Within PBEsol+D3, an isolated sheet of cadmium(II) chloride in #166 (3-layer slab) is found to have a computed smallest direct gap of 3.806 eV. Measurements on bulk CdCl2 (R-3m) find a band gap of 6.4 eV (single crystal, near-normal-incidence reflectance).
Within HSE06, the (010) surface of Cd3ZnS2Se2 in Cm (10.3 Å film) is found to have a computed smallest direct gap of 2.732 eV.
Within PBE, the (110) surface of SrCa2F6 in Immm (13.0 Å film) is found to have a computed smallest direct gap of 6.506 eV.
Within LDA, an ordered Cd0.4Hg0.4Zn0.2Te(11-20) slab in #160 (6.9 Å slab) is found to have a computed smallest direct gap of 1.172 eV.